crystal	space group	experimental value	method	mean atomic volume [Å^3/atom]
Ca2BiScO6	P2_1/c	-	DFT (r2SCAN)	13
Mo2Ni3P	P63/mmc	-	DFT (r2SCAN)	12
CuZn2GaO4	Pmn2_1	-	DFT (r2SCAN)	12
Ti2GaN	P4/nmm	-	DFT (r2SCAN)	13
Y2Ti2Cu2O	I4/mmm	-	DFT (r2SCAN)	17
K2La2ZrO6	Cmcm	-	DFT (r2SCAN)	19
NbW9	P2/m	-	DFT (r2SCAN)	16
Hf3SiC2	P6_3/mmc	-	DFT (r2SCAN)	15
Hf4Ga2N	P4/mmm	-	DFT (r2SCAN)	17
In2BrCl	Amm2	-	r²SCAN+rVV10	30
HfTiFe2Sb2	P-4m2	-	DFT (r2SCAN)	19
boron carbide (B4C)	C2	-	r²SCAN+rVV10	7
ThCoC2	Amm2	-	DFT (r2SCAN)	13
Hf2Nb4SnC2P3	P-6m2	-	DFT (r2SCAN)	16
LaY2BiTa2O12	P2/c	-	DFT (r2SCAN)	13
A15 W3Si	Pm-3n	-	DFT (r2SCAN)	15
In3Hf4O12	R3	-	DFT (PBEsol)	12
ZrAl3	P4/mmm	ZrAl3 (I4/mmm): volume 17.26 Å³/atom (diffraction)	DFT (r2SCAN)	17
DyCo2Si2	I4/mmm	volume 14.71 Å³/atom (diffraction)	DFT (r2SCAN)	14
ZrTiAl6	P4/mmm	-	DFT (PBEsol)	16
Th4SnO6	I4/mmm	-	DFT (r2SCAN)	17
YB2C4	Cmcm	-	DFT (PBEsol)	11
Ta7C3	C2/m	-	DFT (r2SCAN)	14
HfZr4Ta2Nb3Al30	I4mm	-	DFT (PBEsol)	16